compound	space group	case	functional	remark	result	lab value
Li2BaCaH6	P4/mmm	-	PBEsol	-	ρ 3.06 g cm⁻³	-
3R-CuLaO₂	-	-	r2SCAN+rVV10	-	ρ 5.43 g cm⁻³; energy relative to competing phases 55 meV per atom; cohesive energy (E_coh) 6.01 eV/atom	-
CuLa₃S₇Si(112̄1) slab	P6₃, No. 173	-	r2SCAN	-	surface energy σ 0.77 J m-2	-
BP (3C polytype, 20 µm layer, dopant conc. 2E+15 cm⁻³)	-	-	Quantum ESPRESSO (PBE)	-	VBR 489 V; electron drift velocity at the onset of breakdown 1.34 10⁷ cm/s; hole impact ionization threshold energy 2.90 eV	-
PrRh2P2	P4/nmm	-	r2SCAN	4f moments left out	net spin moment 0.00 μB per atom	-
Cu₄S₇Sc₂Zn₂	R3m, No. 160	element: Cu, temperature: 600, vacancies: 0	PET-OMAD, by classical dynamics	an upper limit	log10 of the Cu tracer diffusivity (or its upper bound) at 600 K in the defect-free crystal from universal MLIP molecular dynamics -5.73 cm²/s	-
cadmium germanium phosphide chalcopyrite	-	-	r2SCAN+rVV10	-	ρ 4.62 g cm⁻³; energy relative to competing phases -24 meV per atom; cohesive energy (E_coh) 3.28 eV/atom	density = 4.48 g/cm³ (chalcopyrite)
CaSiU	P4/nmm, No. 129	-	r2SCAN	-	V/N 24.5 Å³/atom	-
C₃Hf₄MoN₂	R3̄m, No. 166	-	r2SCAN	-	ρ 12.41 g cm⁻³; energy relative to competing phases 44 meV per atom; cohesive energy (E_coh) 7.59 eV/atom; total density of states (TDOS) at EF 0.22 per eV per atom	-
Cu₃Ga(101̄0) slab	P6₃/mmc, No. 194	-	learned potential, on a structure that it relaxed and DFT didn't	-	MLIP adsorption energy of H (MLIP-relaxed structure, no DFT relaxation) -0.13 eV; CH₃ adsorption energy from a machine learning potential (structure relaxed with that potential, not DFT) 0.90 eV; MLIP adsorption energy of H relative to that of CH₃ (MLIP-relaxed structure, no DFT relaxation) -1.04 eV	-
LiN₂P	Pna2₁, No. 33	-	r2SCAN	-	E_form -0.96 eV/atom	-
HgIn₂S₄ (mercury indium sulfide)	Fd3̄m, No. 227	-	r2SCAN+rVV10	-	V/N 23.1 Å³/atom	volume = 22.57 Å³/atom (diffraction)
Heusler AlCu₂Zr	-	-	two-component LDA	-	positron lifetime in the defect-free lattice 123 ps	-
2H-gallium arsenide	-	-	r2SCAN	-	E_form -0.44 eV/atom	GaAs (F-43m): formation enthalpy = -0.368 eV/atom (298 K)
AuPt₅Sn₂(001) slab	I4mm, No. 107	-	r2SCAN	-	surface energy σ 1.15 J m-2	-
GaAlS3	Cc	(010) surface	HSE06, with the vacuum from r2SCAN+rVV10	-	HSE06 ionisation potential (IP) for the lowest-energy facet 6.71 eV; EA (HSE06) 3.25 eV	-
CoGeZr	Pnma, No. 62	-	r2SCAN	-	E_form -0.68 eV/atom	-
Ca₂ClP	Fd3̄m, No. 227	-	r2SCAN+rVV10	-	V/N 25.1 Å³/atom	-
Cu₂LuO₄Sc	Pnnm, No. 58	nonmagnetic calculation	r2SCAN	-	V/N 13.6 Å³/atom	-
half-Heusler PbPdZr(111) slab	-	-	r2SCAN+rVV10	-	surface energy σ 1.78 J m-2	-
CsMgP	P4/nmm, No. 129	-	r2SCAN+rVV10	-	net spin moment 0.00 μB per atom	-
ReMn2Ir3	P4/mmm	-	r2SCAN	-	maximum magnetic moment on an individual atom 3.61 μ_B; magnetization 0.00 T; magnitude of the spin polarisation P at the Fermi energy 0.0 %; energy of the lowest non-ferromagnetic order relative to the ferromagnetic state -325 meV per magnetic atom	-
IrNi₃Tb₂	R3̄m, No. 166	-	r2SCAN	-	V/N 15.7 Å³/atom	-
SiC: 4H-SiC with 2 C, 1 F and 1 N added, in charge state +1, structure f2a7f3	-	-	r2SCAN	-	energy change from the start -1.98 eV	-
Al₃CoO₆	Pc, No. 7	-	HSE06	-	computed direct band gap 4.16 eV	-
SrGa₂Se₄ (strontium selenogallate)	Cccm, No. 66	-	HSE06+D3	-	computed direct band gap 2.88 eV; ρ 5.06 g cm⁻³; energy relative to competing phases 7 meV per atom	-
Ca2PBr	I41/amd	ion: Ca, by: vacancy, directions: 3	r2SCAN (on a learned potential's structures, which DFT didn't relax again where its forces were small, with any size correction from that potential's own relaxations)	-	activation barrier for calcium vacancy migration in three dimensions 1.67 eV	-
Th7Rh3	P63mc	(10-10) surface	RPBE	-	E_ads(H) from RPBE -0.60 eV	-
N₂OZr₂	C2/m, No. 12	-	r2SCAN	-	E_form -2.35 eV/atom	-
kieserite-type MgSeO₄·H₂O	-	-	r2SCAN	-	net spin moment 0.00 μB per atom	-
HfPt3	P63/mmc	-	r2SCAN	-	net spin moment 0.00 μB per atom	-
SnS with Na impurities at 10^16.3 cm⁻³, grown at 400 °C under conditions corresponding to 1 on a scale from anion-poor (0) to anion-rich (1)	-	-	our DFT code (r2SCAN)	an upper limit	log₁₀ of the charge carried by compensating defects in e per cm³ 12	-